Within PBEsol, rutile-type zirconium dioxide (space group P4_2/mnm) is found to have an atomic volume of 13 Å³ per atom. In experiments on ZrO2 (P21/c), the volume is 11.74 Å³/atom (diffraction).
Br6Cs2MgPd (space group I4/mmm) was studied in HSE06, where its atomic volume equals 34 Å³ per atom.
Within PBEsol, K2NaGeOF5 (space group I4mm) (+2.25% biaxial strain in the (110) plane) is found to have an atomic volume of 15 Å³ per atom.
F6NNbO2 (space group C2/m) (1 GPa) was studied in PET-OMAD-S+D3(BJ) (machine-learned potential), where its atomic volume equals 13 Å³ per atom.
Within rigid-ion Morse (force field), lithium barium orthosilicate (Li2BaSiO4) (space group I-42m) (-2% equibiaxial strain in (100)) is found to have an atomic volume of 12 Å³ per atom. As measured, unstrained Li2BaSiO4 (P63cm) has a volume of 12.55 Å³/atom (298 K, diffraction).
Within r2SCAN, ordered Hf0.75Zr0.25Ru (space group Pmmm) is found to have an atomic volume of 17 Å³ per atom.
Within r²SCAN+rVV10, Nb2ReSe8Sn (space group Cm) (uniaxial strain ∥ [010]: +2.25%) is found to have an atomic volume of 23 Å³ per atom.
Within PET-OMat-S (machine-learned potential), FeNi5Al (space group P4/mmm) (remark: not the ground state) is found to have an atomic volume of 12 Å³ per atom.
Within r2SCAN, FeSi2Ta2 (space group P4/mbm) (8 GPa) is found to have an atomic volume of 14 Å³ per atom.
Within MACE-MPA-0 (machine-learned potential), indium bismuthide (InBi) (space group P4/nmm) (uniaxial strain ∥ [110]: +1%) is found to have an atomic volume of 32 Å³ per atom. In the lab, unstrained InBi (P4/nmm) shows a volume of 29.88 Å³/atom (diffraction).
Within EAM (force field), FeNi9Ti2 (space group P4/mmm) is found to have an atomic volume of 12 Å³ per atom.
V3MoC4 (space group Imma) was studied in r2SCAN, where its atomic volume equals 9 Å³ per atom.
Within PBEsol, Hf2O8SiTi (space group Cmm2) (-2% equibiaxial strain in (001)) is found to have an atomic volume of 10 Å³ per atom.
Cr8Ni (space group I4/mmm) was studied in r2SCAN, where its atomic volume equals 11 Å³ per atom.
As3CsCu2Mg2 (space group Pmmm) was studied in r2SCAN, where its atomic volume equals 23 Å³ per atom.
Within AM05, NaCl-type chromium monocarbide is found to have an atomic volume of 8 Å³ per atom.
CaAgAl4Ge2 (space group R-3m) was studied in BEEF-vdW, where its atomic volume equals 21 Å³ per atom.
Within r2SCAN, Sc2TaC2 (space group C2/c) (-3% biaxial strain in the (001) plane) is found to have an atomic volume of 14 Å³ per atom.
Within r2SCAN, CuIn4O7 (space group C2/m) is found to have an atomic volume of 14 Å³ per atom.
Within PET-OMAD-S (machine-learned potential), GaSiZr6 (space group P-6m2) is found to have an atomic volume of 20 Å³ per atom.
Within HSE06, lanthanum (La) (space group Im-3m) is found to have an atomic volume of 39 Å³ per atom. Experimentally, La (Fm-3m) has a volume of 37.03 Å³/atom (diffraction).
Within r2SCAN, Pb3Be2S5 (space group C2/m) is found to have an atomic volume of 23 Å³ per atom.
Within HSE06, Mg2Zn2S2TeSe (space group Pm) is found to have an atomic volume of 24 Å³ per atom.
Within EAM (force field), Co5CuPt2 (space group Cmmm) is found to have an atomic volume of 12 Å³ per atom.
Within PET-MAD-S 1.6 (machine-learned potential), CdO6SeTi (space group P-31c) is found to have an atomic volume of 11 Å³ per atom.
Within HSE06, ordered CsCd0.5Zn0.5F3 (space group P4/mmm) (P4/mmm ordering, 33% unlike pairs) is found to have an atomic volume of 17 Å³ per atom.
Within MACE-MPA-0+D3(BJ) (machine-learned potential), Bi2O6RuTi (space group R-3m) (3 GPa) is found to have an atomic volume of 13 Å³ per atom.
Within HSE06, β-molybdenum monoboride (+1% equibiaxial strain in (100)) is found to have an atomic volume of 10 Å³ per atom. In the lab, unstrained MoB (I41/amd) shows a volume of 10.23 Å³/atom (diffraction).
BaPd2S4 (space group P2_1/m) (-0.8% equibiaxial strain in (001)) was studied in PET-OMat-S (machine-learned potential), where its atomic volume equals 23 Å³ per atom.
BIn2NP2 (space group Cm) was studied in PBEsol, where its atomic volume equals 17 Å³ per atom.
CoGeMg (space group P4/nmm) was studied in r2SCAN, where its atomic volume equals 15 Å³ per atom.
Be3Ge4MgP8 (space group C2) (-1.5% equibiaxial strain in (001)) was studied in HSE06, where its atomic volume equals 18 Å³ per atom.